Calculated properties

Q: What does PBEsol give for Cd2SeTe [P-6m2] (at 1.5 GPa)?
A: The theoretical band gap Eg is 0.00 eV.

Task: estimate the SCAN result for Nb5As4 [I4/m, No. 87].
Answer: theoretical band gap Eg 0.00 eV

Task: estimate the rev-vdW-DF2 result for MgPtAgGa [F-43m].
Answer: theoretical band gap Eg 0.00 eV

Task: estimate the HSE06@PBE result for In6P5As [Cm, No. 8].
Answer: theoretical band gap Eg 1.20 eV

Q: What does AM05 give for MoCo2B4 [Immm] (-1.5% biaxial strain in the (010) plane)?
A: The theoretical band gap Eg is 0.00 eV.

Q: What does LAK give for TaWSSe3 [P3m1, No. 156]?
A: The theoretical band gap Eg is 0.00 eV.

Task: estimate the GLLB-SC result for GeSi3 [P3m1, No. 156] (+2.4% isotropic strain within the (0001) plane).
Answer: theoretical band gap Eg 0.69 eV

Task: estimate the HSE06@PBE result for Ca4PBiO [I4mm, No. 107].
Answer: theoretical band gap Eg 1.94 eV

Q: What does PBE0@PBE give for BaLiTeF [P4/nmm] (-2.4% biaxial strain in the (110) plane, other dimensions held)?
A: The theoretical band gap Eg is 4.03 eV.

Task: estimate the WC result for InAl3P2As2 [Pmm2, No. 25] (+3% isotropic strain within the (010) plane).
Answer: theoretical band gap Eg 0.98 eV

As measured, Zn2NBr (Pna21) has a band gap of 3.28 eV.
Q: What does PBEsol give for Zn2NBr [P3m1] (remark: doubtful: the gap is so narrow that the bands may be crossed or inverted)?
A: The theoretical band gap Eg is 0.04 eV.

Task: estimate the HSEsol result for Cs6AuCuO2 [P-6m2, No. 187].
Answer: theoretical band gap Eg 2.37 eV

Q: What does PBE give for La2ScAlO6 [R-3] (+2% biaxial strain in the (0001) plane)?
A: The theoretical band gap Eg is 4.13 eV.

Task: estimate the HSE06@PBE result for GeSiO4 [Cmmm, No. 65].
Answer: theoretical band gap Eg 4.63 eV

Q: What does PBE+D3(BJ) give for TiNb2S4Se2 [P-3m1, No. 164]?
A: The theoretical band gap Eg is 0.00 eV.

Task: estimate the GFN1-xTB (tight binding) result for NbMo3S8 [Imm2, No. 44] (+1.6% isotropic strain within the (010) plane).
Answer: theoretical band gap Eg 0.00 eV

Task: estimate the PBE result for K3GaP2 [C2/c, No. 15].
Answer: theoretical band gap Eg 1.28 eV

Q: What does PBEsol give for Sc3Al2N5 [R-3m]?
A: The theoretical band gap Eg is 0.37 eV.

Q: What does HSE06@PBE give for In2Ga3YN6 [P3m1, No. 156] ((0001)-plane biaxial strain: +1.5%, cell clamped out of plane)?
A: The theoretical band gap Eg is 1.48 eV.

Q: What does revPBE+D3(BJ) give for In2GaAlS6 [R3] (R3 order with 12% unlike pairs)?
A: The theoretical band gap Eg is 1.04 eV.

As measured, Ge2SSe (alloy, Pnma) has a band gap of 1.38 eV (polarised absorption and photoreflectance).
Q: What does LDA give for Ge2SSe [Pmn21, No. 31]?
A: The theoretical band gap Eg is 0.47 eV.

Q: What does PBE give for HgZnSSe [P3m1, No. 156] (-3% isotropic strain within the (0001) plane)?
A: The theoretical band gap Eg is 0.00 eV.

Task: estimate the LAK result for Ta2Nb3N5 [R-3m, No. 166] (pressure: 20 GPa).
Answer: theoretical band gap Eg 0.00 eV

Task: estimate the HSE06@PBE result for MoSeTe [Pm, No. 6] (-0.8% isotropic strain within the (001) plane).
Answer: theoretical band gap Eg 1.14 eV

Q: What does PBE+D4 give for Li4NaF5 [I4/mmm, No. 139] (+2.25% shear deformation between [001] and [100])?
A: The theoretical band gap Eg is 7.96 eV.

Task: estimate the r2SCAN result for Ta2N2PCl [Pc].
Answer: theoretical band gap Eg 0.00 eV

Task: estimate the HSE06 result for Li3Fe3PtO8 [R-3m, No. 166] (remark: not the ground state).
Answer: theoretical band gap Eg 2.44 eV

Measurements on GeTe (amorphous) find an optical gap of 0.7 eV (amorphous).
Task: estimate the HSE06 result for cubic GeTe [Fm-3m].
Answer: theoretical band gap Eg 0.45 eV

Task: estimate the PBE+D3(BJ) result for Cs4AsF [R-3m, No. 166].
Answer: theoretical band gap Eg 0.24 eV

Measurements on Ba0.5Sr0.5TiO3 (alloy, Pm-3m) find an optical gap of 3.96 eV (film).
Task: estimate the r2SCAN+rVV10 result for BaSrTi2O6 [Pmm2].
Answer: theoretical band gap Eg 2.25 eV

Q: What does r2SCAN+SOC give for CuC6 [P6/mmm, No. 191] (remark: doubtful: it relaxed to a cell whose proportions differ from the given one's by over 8%)?
A: The theoretical band gap Eg is 0.00 eV.

Experiment gives unstrained BN (hexagonal, P63/mmc) a band gap of 6.0 eV (direct).
Q: What does HSE06@PBE give for w-BN [P63mc] (+3% uniaxial strain along [11-20], other dimensions held)?
A: The theoretical band gap Eg is 6.59 eV.